DFT (r2SCAN) gives NaCuMnTeSe in P3m1 (1 + 1 superlattice) a heat of formation of -0.73 eV atom⁻¹.
TPSS predicts that Au in Im-3m has a D(E) averaged from about 0.4 eV below to about 0.4 eV above E_F of 0.280 states/eV per atom.
PET-OMat-S+D3(BJ) (machine-learned potential) predicts that KAgBr₂ in P4/mmm (1 + 1 superlattice) has a heat of formation of -1.16 eV atom⁻¹.
DFT (PBEsol) predicts that CoSiGe in P4/mbm (1 + 1 superlattice) has an average volume per atom of 12.7 Å³/atom.
PET-OMat-S+D3(BJ) (machine-learned potential) gives MgHgCd₂Se₄ in P222₁ (2 + 2 superlattice) a heat of formation of -0.61 eV atom⁻¹.
optB88-vdW gives Ag₂SnAsSe₂S₂ in P1 (2 + 2 superlattice) a calculated band-gap energy of 0.00 eV.
DFT (PBEsol) predicts that MgHf₂ in R-3m has a calculated band-gap energy of 0.00 eV.
LAK gives Hf₂Sn in I4/mcm a 589 nm reflectivity of 44.52 %, a 589 nm refractive index of 3.433, an Im(ñ) at 589 nm of 2.258, a 193 nm refractive index of 2.584 and an Im(ñ) at 193 nm of 2.405.
DFT (PBEsol) gives Pt3Au in Pm-3m (remark: doubtful) a D(E) averaged from about 0.4 eV below to about 0.4 eV above E_F of 1.150 states/eV per atom.
DFT (r2SCAN) gives NaAlTe₂ in P-3m1 an average volume per atom of 27.0 Å³/atom.
DFT (LDA) gives MgPtAl in P6₃/mmc a D(E) averaged from about 0.4 eV below to about 0.4 eV above E_F of 0.305 states/eV per atom.
MACE-MPA-0 (machine-learned potential) gives Ca₂Co₃Pb in R-3m an elastic tensor component C44 of 26.02 GPa, a largest normal-mode wavenumber at the simulation cell's Brillouin-zone center of 178.6 cm-1, a polycrystalline Poisson's ratio ν (Hill average) of 0.309, a polycrystalline P-wave velocity of 3.940 km s⁻¹, a transverse sound velocity v_t of the polycrystalline aggregate of 2.071 km s⁻¹ and an elastic Debye temperature θ_D of 259.5 K.
PET-OMat-S (machine-learned potential) gives L10 TaIr an average volume per atom of 16.1 Å³/atom. Experiment gives TaIr (Pmma) a volume of 15.47 Å³/atom (diffraction).
PET-OMAD-S (machine-learned potential) gives YPtSi₂ in Cmcm a bulk elastic modulus of 127 GPa.
DFT (r2SCAN) predicts that antifluorite Mg₂C has an average volume per atom of 13.2 Å³/atom.
rSCAN gives MgCu2SnSe4 in P-42m a calculated band-gap energy of 0.00 eV.
hybrid DFT (HSE06) gives Sc₄AuCuAgCd in R-3m (2 + 2 superlattice) a calculated band-gap energy of 0.00 eV.
DFT (r2SCAN) gives SrCaGe₂N₂ in P2₁/m (2 + 2 superlattice) a bulk elastic modulus of 78 GPa.
BLYP predicts that Heusler FeCo₂Ge in Fm-3m has a net magnetic moment μ of 1.34 Bohr magnetons per atom. When it is measured, the saturation moment per atom is 1.435 μB (full-Heusler).
DFT (r2SCAN) predicts that Sc₂AlGaN₄ in Pm (2 + 2 superlattice) has an absorption edge at α = 10 μm⁻¹ of 4.156 eV, a 589 nm reflectivity of 18.40 %, a 589 nm refractive index of 2.502, an Im(ñ) at 589 nm of 0.000, a 193 nm refractive index of 2.361 and an Im(ñ) at 193 nm of 1.873.
DFT (r2SCAN) gives PbSiGe6C2 in Imm2 (1 + 1 superlattice) an average volume per atom of 18.0 Å³/atom.
HISS+SOC predicts that NbIr₃ in P6₃/mmc has a D(E) averaged from about 0.4 eV below to about 0.4 eV above E_F of 0.257 states/eV per atom.
MGGAC gives KGdSeS in P2/m a net magnetic moment μ of 1.75 Bohr magnetons per atom.
DFT (PBEsol) gives rock-salt ZnS in Fm-3m an average volume per atom of 15.8 Å³/atom. When ZnS (10-layer polytype, P63mc) is measured, the volume is 19.76 Å³/atom (diffraction).
vdW-DF-cx gives HfBi₂ in P4/nmm (remark: doubtful: it includes the strain energy of another functional's geometry) a heat of formation of -0.09 eV atom⁻¹.
MACE-MPA-0 (machine-learned potential) gives SrSbO2Br in P21/m an average volume per atom of 22.9 Å³/atom.
r2SCAN+SOC predicts that Y2RuZnC in P4/mmm (remark: doubtful: it includes the strain energy of another functional's geometry) has a heat of formation of -0.51 eV atom⁻¹.
DFT (r2SCAN) gives YScAu2Cd2 in P4mm (4 + 4 superlattice) a heat of formation of -0.57 eV atom⁻¹.
hybrid DFT (HSE06) gives BaSrNi₂Zn₂Si₂Ge₂ in P2 (2 + 2 superlattice) a D(E) averaged from about 0.4 eV below to about 0.4 eV above E_F of 0.348 states/eV per atom.
hybrid DFT (HSE06) predicts that CeS2 in Fm-3m has a calculated band-gap energy of 1.69 eV.
DFT (PBEsol) gives LiNaTaNbSe₆ in Cm (1 + 1 superlattice) a directionally averaged hole effective mass (harmonic mean) of 0.671 m₀.
DFT (PBEsol) predicts that Fe2CoNi4W in P4/mmm (1 + 1 superlattice) has a D(E) averaged from about 0.4 eV below to about 0.4 eV above E_F of 0.941 states/eV per atom, a spin polarization around the Fermi energy of -47.97 % and a maximum atom-resolved spin moment of 2.599 Bohr magnetons.